Simulation summary

| formula | symmetry | case | experiment | method | remark | electron affinity [eV] |
|---|---|---|---|---|---|---|
| ordered Sn$_{0.25}$Si$_{0.75}$(100) surface | Pmn2$_{1}$, #31 | 4.0 Å layer with hydrogen surface passivation | - | PBEsol | - | 3.09 |
| monoclinic AlInGa4As6 | Cm | (010) surface plane, 12.2 Å film | - | LDA | - | 4.28 |
| zinc-blende SiGe | F-43m | (110) surface, 11.8 Å film, hydrogen-capped | - | PW91+SOC | - | 3.54 |
| bismuth telluride (Bi$_{2}$Te$_{3}$) | R-3m, #166 | freestanding sheet, thickness of 3 layers | Bi2Te3 (R-3m): electron affinity = 5.2 eV | LDA | - | 4.69 |
| 15R-ZnS | R3m | (11-20) surface, 3.8 Å film | ZnS (phase not stated): electron affinity = 3.9 eV (300 K) | PBE | - | 3.24 |
| ordered HgS$_{0.5}$Te$_{0.5}$(11-20) surface | R3m, #160 | 8.8 Å thin film | - | PBE | - | 4.44 |
| BiSbSeTe2 | R3m | sheet, 1 layer | - | PBE0@PBE | doubtful | 3.88 |
| ordered CdS$_{0.5}$Se$_{0.5}$(11-20) surface | R3m, #160 | 6.4 Å thin film | - | HSE06@PBE | - | 4.01 |
| ordered Sn$_{0.5}$Si$_{0.5}$O$_{2}$(010) surface | Cmmm, #65 | 16.1 Å thin film | - | PBE | - | 5.45 |
| 1T-tin diselenide | - | freestanding sheet, thickness of 2 layers | SnSe2 (P-3m1): electron affinity = 5.18 eV (n-type) | PBE+D3(BJ) | - | 5.27 |
| magnesium thioaluminate (MgAl$_{2}$S$_{4}$) | R-3m, #166 | freestanding sheet, 1L | - | LDA | - | 3.56 |
| SnGeSeTe | P4mm | (110) surface, 11.8 Å film | - | PBE | - | 3.70 |
| Al$_{2}$SiO$_{5}$(001) surface | Cmcm, #63 | 9.1 Å thin film | - | PBE | - | 2.93 |
| Mg4SiGe | P4/mmm | (101) surface, 3.6 Å film | - | LDA | - | 3.03 |
| orthorhombic germanium selenide | - | freestanding sheet, thickness of 3 layers | GeSe (Pnma): electron affinity = 4.27 eV (ionisation energy less the band gap) | PBEsol | - | 3.72 |
| indium antimonide (InSb) | - | (110) slab, 6.9 Å thin film | electron affinity = 4.59 eV (single crystal, (110) face, photoelectric threshold minus gap) | WC | - | 4.35 |
| SnPtSe$_{4}$ | - | freestanding sheet | - | PBEsol | - | 4.66 |
| 4H-silicon carbide(10-10) surface | - | 10.7 Å layer with hydrogen surface passivation | - | HSE06@PBE | - | 2.03 |
| Ba3In2O6 | I4/mmm | (101) surface, 4.1 Å film | - | PBEsol | - | 3.23 |
| SnPtS2Se2 | C2/m | sheet, 3 layers | - | HSE06@PBE | - | 4.78 |
| Na$_{2}$ReIBr$_{5}$ | - | freestanding sheet | - | r2SCAN | - | 4.88 |
| monoclinic KO$_{3}$Cl(010) surface | - | 5.6 Å thin film | - | PBE0@PBE | - | 0.69 |
| lanthanum orthoantimonate (LaSbO$_{4}$) | Pbcn, #60 | (010) slab, 6.5 Å thin film | - | PBE | - | 2.62 |
| monoclinic zinc tungstate(001) surface | - | 7.4 Å thin film | - | LDA | - | 5.67 |